Simulation summary

Compound  Symmetry  Method  Volume per atom [Å^3/atom]  experiment
CsGdHgSe3  Cmcm, orthorhombic  r2SCAN+D3  31.4  volume 31.44 Å³/atom (153 K, diffraction)
EuPd2Si2  I4/mmm, tetragonal  r2SCAN+D3  17.4  -